{"formula": "Ag3CuS2", "sg": "I41/a", "xc": "r2SCAN", "mean electron mass [m_e]": 0.46}
{"formula": "V3WCN2", "sg": "Imm2, no. 44", "xc": "r2SCAN", "longest distance from N to its first shell of neighbours [Å]": 2.116}
{"formula": "Ti2Nb2NiAl7", "sg": "Imm2, no. 44", "xc": "TASK", "density of states within about 0.4 eV of the Fermi level [states/eV per atom]": 0.478}
{"formula": "In5GaN5As", "sg": "Cm", "xc": "PBEsol", "calculated band gap [eV]": 0.00}
{"formula": "R-niobia", "case": "+0.75% biaxial strain in the (100) plane", "xc": "r2SCAN", "mean electron mass [m_e]": 0.72, "experiment": "Nb2O5 (α): electron mass = 4 m_e (oxygen-deficient, n-type, Seebeck effect)"}
{"formula": "Pt2Cu3Ga2", "sg": "R3m, no. 160", "xc": "PBEsol", "density of states within about 0.2 eV of the Fermi level [states/eV per atom]": 0.404}
{"formula": "HfTaGe", "sg": "I4/mmm, no. 139", "xc": "PET-OMat-S (machine-learned potential)", "lowest optical phonon at the zone centre (negative if imaginary) [cm⁻¹]": 83.46}
{"formula": "ZrTa3Si2", "sg": "Fmm2, no. 42", "xc": "MACE-MPA-0 (machine-learned potential)", "energy of formation [eV/atom]": -0.60}
{"formula": "PbSi4O9", "sg": "C2, no. 5", "xc": "PBEsol", "lowest optical phonon at the zone centre (negative if imaginary) [cm⁻¹]": 56.27, "mean electronic relative permittivity": 3.545, "long-wavelength refractive index (mean over directions)": 1.883}
{"formula": "Sc2Pt9Ga", "sg": "P4/mmm, no. 123", "xc": "HSE06", "energy of formation [eV/atom]": -1.01}
{"formula": "Br3F", "sg": "Cmc2_1, no. 36", "case": "at 6 GPa", "xc": "HSE06+D3", "lattice constant a [Å]": 6.251, "lattice constant b [Å]": 7.961, "lattice constant c [Å]": 7.062, "density [g/cm³]": 4.889, "mean distance to the nearest neighbour [Å]": 2.127, "shortest distance from Br to its first shell of neighbours [Å]": 1.899}
{"formula": "RuAl2", "sg": "I4/mmm, no. 139", "case": "+1% uniaxial strain along [001], other dimensions held", "xc": "r2SCAN", "mean distance to the nearest neighbour [Å]": 2.588, "shortest distance from Al to its first shell of neighbours [Å]": 2.588, "longest distance from Al to its first shell of neighbours [Å]": 3.121}
{"formula": "Ag2SnTe3", "sg": "Cmc2_1, no. 36", "xc": "PBE0-1/3", "calculated band gap [eV]": 1.63, "experiment": "Ag2SnTe3 (phase not stated): band gap = 0.08 eV (thermal gap, transport)"}
{"formula": "UFe4C4", "sg": "I4/m", "xc": "BEEF-vdW", "net moment [μB/atom]": 0.48}
{"formula": "Nb2CrSi6", "sg": "C222, no. 21", "xc": "MACE-MPA-0 (machine-learned potential)", "remark": "without LO-TO splitting", "top optical phonon [cm-1]": 423}
{"formula": "Lu4ZrAg5", "sg": "P4/mmm, no. 123", "case": "+3.6% shear strain between [001] and [110]", "xc": "HSE06", "calculated band gap [eV]": 0.00}
{"formula": "silver(I) sulfide", "sg": "Cmcm, no. 63", "xc": "B1WC", "volume [Å³/atom]": 19.7, "experiment": "Ag2S (P21/c): volume = 18.95 Å³/atom (diffraction)"}
{"formula": "In2SSe2", "sg": "Cc, no. 9", "xc": "PBEsol", "mean distance from the In site to its 4 nearest neighbours [Å]": 2.577}
{"formula": "U4Ir4TlIn", "sg": "P4/m", "case": "+2.25% biaxial strain in the (001) plane", "xc": "PBEsol", "strain normal to the (001) plane [%]": -2.807}
{"formula": "Na3NbS2Se2", "sg": "Cmm2, no. 35", "xc": "PBEsol", "density [g/cm³]": 1.872, "mean distance to the nearest neighbour [Å]": 2.509, "lattice constant a [Å]": 9.622, "lattice constant b [Å]": 10.13, "lattice constant c [Å]": 6.987, "mean distance from the Na site to its 4 nearest neighbours [Å]": 2.873}
{"formula": "Sc2SbSe", "sg": "R-3m, no. 166", "xc": "MACE-MPA-0 (machine-learned potential)", "elastic constant C44 [GPa]": 60.16, "Poisson's ratio (Hill average)": 0.235, "longitudinal speed of sound in a polycrystal [km/s]": 4.777, "transverse speed of sound in a polycrystal [km/s]": 2.810, "elastic Debye temperature [K]": 326.2}
{"formula": "Mn2HfMoO8", "sg": "Cmmm", "xc": "r2SCAN", "remark": "doubtful", "energy of formation [eV/atom]": -2.50}
{"formula": "Mo4ZrSTe9", "sg": "Cm", "xc": "rVV10", "energy of formation [eV/atom]": -0.33}
{"formula": "Cd4BeS5", "sg": "R3m, no. 160", "xc": "evGW0@r²SCAN", "calculated band gap [eV]": 2.49}